According to GFN1-xTB (tight binding), TiMoS$_3$Se (P3m1) (-1.5% uniaxial strain along [11-20]) (remark: doubtful: it relaxed to a cell whose proportions differ from the given one's by over 8%) has an E$_{strain}$ of 1.349 meV/atom and a longitudinal stress in uniaxial tension (+) or compression (−) of -1.645 GPa. At the GW (G₀W₀@PBE) level, Ga$_2$AlAs$_2$Sb (Cm) (-2.25% uniaxial strain along [001]) shows a theoretical bandgap energy of 1.14 eV. At the EAM (force field) level, Fe$_2$CoPdNi$_4$ (Pmmm) (remark: without LO-TO splitting) shows a top zone-centre optical mode of 295 cm^-1. According to revPBE, Pb6O (P-31c) (-3% biaxial strain in the (0001) plane) has an electronic density of states near the Fermi level (within about 0.4 eV) of 0.425 states/eV per atom. At the r2SCAN+rVV10 level, In3Ge2 (R-3m) (remark: doubtful: it includes the strain energy of another functional's geometry) shows a formation energy per atom of 0.28 eV atom⁻¹. At the PBE+D3(BJ) level, PbHgS$_2$ (R3m) (at 3 GPa) shows a volume of 22.4 Å^3/atom. At the GGA-PBEsol level, TiCo$_2$Al (P4/mmm) shows a volume of 12.0 Å^3/atom. At the GGA-PBE level, TiCo2Hg (Fm-3m) (on the lattice of TiCo2Sn) shows a magnetic moment of 0.00 Bohr magnetons per atom. At the GGA-PBE level, In$_2$GaAlSb$_4$ (Cm) shows a formation energy per atom of -0.14 eV atom⁻¹. At the HSE06@PBE level, SrPbZr$_2$O$_6$ (Pmm2) (on the lattice of BaPbZr2O6) shows a theoretical bandgap energy of 4.63 eV. At the DFT-LDA level, 3R-molybdenum disulfide (R3m) (+2.25% shear strain between [0001] and [11-20]) (remark: without LO-TO splitting) shows a top zone-centre optical mode of 470 cm^-1. Experiment gives unstrained MoS2 (P63/mmc) a highest zone-centre phonon of 470 cm⁻¹ (300 K, infrared reflectivity). At the PBE+U level, Li2NiW2O8 (P-1) shows a formation energy per atom of -2.17 eV atom⁻¹. At the HSE06@PBE level, Ba$_2$ZrHfO$_6$ (P4/mmm) (started as P4mm) shows a theoretical min. direct gap of 5.181 eV. According to GGA-PBEsol, WSi$_3$O$_8$ (C2) (-2% uniaxial strain along [001]) has a unit-cell edge length a of 7.915 Å, a cell length b of 6.244 Å, a lattice parameter c of 7.823 Å, a density ρ of 3.404 g cm⁻³, a mean nearest-neighbor separation of 1.644 Å and a smallest first-neighbour distance of tungsten of 1.864 Å. At the HSE06@PBE level, cubic perovskite AgMgF$_3$ (Pm-3m) shows a theoretical min. direct gap of 4.716 eV. According to GGA-PBE, ErCoZn$_3$ (Pm-3m) has a formation energy per atom of -0.21 eV atom⁻¹.